Q: What does HSE06 give for SrY$_2$Te$_4$ (P2/m, monoclinic)?
A: The computed E$_g$ is 1.39 eV.

Q: What does HSE06 give for RbScO$_2$ (P6$_3$/mmc, hexagonal)?
A: The computed E$_g$ is 5.09 eV.

Q: What does HSE06 give for CdAlAsSe (Pmn2$_1$, orthorhombic)?
A: The computed E$_g$ is 1.97 eV.

Task: estimate the HSE06 result for Ba$_3$Bi$_2$O$_6$ (I4/mmm, tetragonal).
Answer: computed E$_g$ 1.09 eV

Q: What does GW (G0W0 from HSE06) give for ZnSe$_2$ (P$\bar{4}$2$_1$m, tetragonal)?
A: The computed E$_g$ is 2.70 eV.

Task: estimate the HSE06 result for Ge$_2$As$_2$Te$_5$ (P$\bar{3}$m1, trigonal).
Answer: computed E$_g$ 0.44 eV

Q: What does HSE06 give for Ba$_6$N$_3$H$_2$Br (C2/m, monoclinic)?
A: The computed E$_g$ is 2.08 eV.

Task: estimate the HSE06 result for YSc(BO3)2 (R-3).
Answer: computed E$_g$ 6.61 eV

Task: estimate the HSE06 result for Bi$_2$O$_2$(SO$_3$) (P1, triclinic).
Answer: computed E$_g$ 3.22 eV

Task: estimate the r²SCANh result for PbSb2O6-type SrSb2O6 (P-31m).
Answer: computed E$_g$ 4.73 eV
In the lab, it shows a band gap of 5.0 eV (powder, optical).

Task: estimate the HSE06 result for MgSiO$_3$ ilmenite.
Answer: computed E$_g$ 8.14 eV
Experimentally, MgSiO3 (enstatite, Pbca) has a band gap of 8.8 eV (300 K, normal-incidence specular reflectance).

Q: What does HSE06 give for Al$_2$CTe (I$\bar{4}$2d, tetragonal)?
A: The computed E$_g$ is 1.40 eV.

Q: What does r²SCAN+rVV10 give for Ga$_2$SiTe (I$\bar{4}$2d, tetragonal)?
A: The computed E$_g$ is 1.04 eV.

Task: estimate the HSE06 result for Mg$_2$NbN$_3$ (C2/c, monoclinic).
Answer: computed E$_g$ 2.31 eV

Q: What does HSE06 give for Cs$_2$LiVO$_4$ (Cmc2$_1$, orthorhombic)?
A: The computed E$_g$ is 5.64 eV.
Measurements on it find an optical gap of 3.7 eV (at an unstated temperature, by diffuse reflectance, on a polycrystalline sample).

Task: estimate the GW (G0W0 from r²SCAN) result for marcasite-type RuP$_2$ (Pnnm, orthorhombic).
Answer: computed E$_g$ 0.98 eV
As measured, RuP2 (Pnnm) has an optical gap of 1.0 eV (ceramic, 298 K, approximate, sintered, diffuse reflectance).

Task: estimate the r²SCAN+rVV10 result for In$_2$TeS$_2$ (Cc, monoclinic).
Answer: computed E$_g$ 0.61 eV

Q: What does HSE06 give for Li$_4$Fe$_3$AlO$_8$ (P$\bar{4}$m2, tetragonal)?
A: The computed E$_g$ is 3.62 eV.

Task: estimate the r²SCAN+rVV10 result for Mg$_2$ZnTe$_3$ (Cc, monoclinic).
Answer: computed E$_g$ 2.60 eV

Q: What does r²SCAN+rVV10 give for Ag$_2$HgSiTeS$_3$ (Cm, monoclinic)?
A: The computed E$_g$ is 0.53 eV.

Q: What does HSE06 give for BaSrYWO6 (P-1)?
A: The computed E$_g$ is 0.44 eV.

Q: What does GW (G0W0 from HSE06) give for zinc-blende GaN (F$\bar{4}$3m, cubic)?
A: The computed E$_g$ is 3.65 eV.
In the lab, it shows a band gap of 3.3 eV (cubic).

Q: What does HSE06 give for Li$_4$B$_2$O$_5$ (Pca2$_1$, orthorhombic)?
A: The computed E$_g$ is 6.19 eV.

Q: What does r²SCAN give for CuGa$_3$P$_2$Se$_2$ (C2, monoclinic)?
A: The computed E$_g$ is 1.06 eV.

Task: estimate the HSE06 result for MoBr$_2$Cl$_2$ (P2/c, monoclinic).
Answer: computed E$_g$ 1.05 eV

Q: What does HSE06 give for Ge$_2$V$_3$O$_8$ (Cmce, orthorhombic)?
A: The computed E$_g$ is 1.60 eV.

Task: estimate the HSE06 result for Ca$_2$As$_3$ (P2/c, monoclinic).
Answer: computed E$_g$ 0.65 eV

Task: estimate the HSE06 result for TeF6 (Pnma).
Answer: computed E$_g$ 7.16 eV

Task: estimate the HSE06 result for Pb$_7$Bi$_4$Se$_{13}$ (C2/m, monoclinic).
Answer: computed E$_g$ 0.95 eV
In the lab, Pb7Bi4Se13 (C2/m) shows a band gap of 0.29 eV (monoclinic).

Q: What does an optimally tuned hybrid with spin-orbit coupling give for LiBeAs (P4/nmm, tetragonal)?
A: The computed E$_g$ is 1.70 eV.

Q: What does r²SCAN give for LaCuSi (P6$_3$/mmc, hexagonal)?
A: The computed E$_g$ is 0.00 eV.

Task: estimate the r²SCAN result for Ti$_3$SnC$_2$ MAX phase.
Answer: computed E$_g$ 0.00 eV